{"compound": "indium phosphide", "space_group": "P42/mnm", "observed": "InP (F-43m): volume = 25.27 Å³/atom (diffraction)", "method": "GFN1-xTB (tight binding)", "volume [Å³/atom]": 28.3}
{"compound": "NbW2Al", "space_group": "P4/mmm", "method": "GGA-PBEsol", "volume [Å³/atom]": 15.8}
{"compound": "Ga2AlBP3Sb", "space_group": "P3m1", "system": "1 + 1 superlattice", "method": "MACE-MPA-0 (machine-learned potential)", "volume [Å³/atom]": 20.3}
{"compound": "zincblende Si0.5Sn0.5", "method": "GFN1-xTB (tight binding)", "volume [Å³/atom]": 27.5}
{"compound": "wolframite-type ScNbO4", "space_group": "P2/c", "method": "GGA-PBEsol", "volume [Å³/atom]": 11.5}
{"compound": "ordered Sc0.5In0.5N", "space_group": "P-421m", "system": "m/n superlattice, m = 2, n = 2", "method": "GGA-PBEsol", "volume [Å³/atom]": 15.4}
{"compound": "PtAlIn", "space_group": "P4/nmm", "system": "1 + 1 superlattice", "method": "r2SCAN+SOC", "volume [Å³/atom]": 19.4}
{"compound": "ZrMoSe4", "space_group": "Cm", "method": "GFN1-xTB (tight binding)", "volume [Å³/atom]": 22.0}
{"compound": "LaScAl2O6", "space_group": "P4/mmm", "system": "m/n superlattice, m = 1, n = 1", "method": "r2SCAN meta-GGA", "volume [Å³/atom]": 10.1}
{"compound": "B2 NiGa", "space_group": "Pm-3m", "observed": "volume = 12.02 Å³/atom (diffraction)", "method": "GGA-PBEsol", "volume [Å³/atom]": 11.9}
{"compound": "CaPdAlSi", "space_group": "R3m", "method": "GGA-PBEsol", "volume [Å³/atom]": 20.1}
{"compound": "C15 NbCo2", "observed": "volume = 12.95 Å³/atom (diffraction)", "method": "GGA-PBEsol", "volume [Å³/atom]": 12.2}
{"compound": "HfZrO4", "space_group": "Pm", "system": "1 + 1 superlattice", "method": "PBEsol+SOC", "volume [Å³/atom]": 11.1}
{"compound": "LaV2Si2C", "space_group": "P4/mmm", "method": "MACE-MPA-0 (machine-learned potential)", "volume [Å³/atom]": 15.6}
{"compound": "CuNiO2", "space_group": "Pmmm", "system": "m/n superlattice, m = 1, n = 1", "method": "r2SCAN meta-GGA", "volume [Å³/atom]": 10.2}
{"compound": "GeS2", "space_group": "I-42d", "observed": "volume = 22.88 Å³/atom (diffraction)", "method": "WC", "volume [Å³/atom]": 23.4}